crystal	symmetry	measured	theory	incompressibility [GPa]
La2GaP	Cmcm, No. 63	-	DFT (r2SCAN)	62
Pt4V2O9	C2/c	-	r2SCAN+U	105
Tc4FeAl5	Pmmm, No. 47	-	DFT (r2SCAN)	176
Ba2CdAs2	Cmc21, No. 36	-	DFT (r2SCAN)	38
wolframite indium orthotantalate	-	bulk modulus = 179 GPa (powder, X-ray diffraction under pressure)	DFT (r2SCAN)	190
SrIn2N2	R-3m, No. 166	-	DFT (r2SCAN)	98
Na3FeO3	P21/c, No. 14	-	DFT (r2SCAN)	67
PtBiSb	P213, No. 198	-	DFT (r2SCAN)	103
eta-carbide-type Zr3Zn3O	-	-	r2SCAN+rVV10	138
TiWO4	I41/amd	-	r2SCAN+U	288
TaNi5Zn2	I4/mmm, No. 139	-	DFT (PBEsol)	203
CaNiSi3	I4mm, No. 107	-	DFT (r2SCAN)	105
Sr6YAl(BO3)6	R-3, No. 148	-	DFT (r2SCAN)	93
TiZn2Al	P4/mmm, No. 123	-	DFT (r2SCAN)	116
ScZr2In	I4/mmm, No. 139	-	DFT (r2SCAN)	87
CaBi2O6	P-31m	-	r2SCAN+rVV10	95